compound & symmetry & system & functional & remark & ω$_{max}$(Γ) [1/cm] & experiment \\
\hline
1T-HfS2 & P-3m1 & +3% biaxial strain in the (0001) plane & PBE+D3(BJ) & without LO-TO splitting & 317 & unstrained HfS2 (1T, P-3m1): highest zone-centre phonon 337.4 cm⁻¹ (single crystal, 300 K, Raman scattering) \\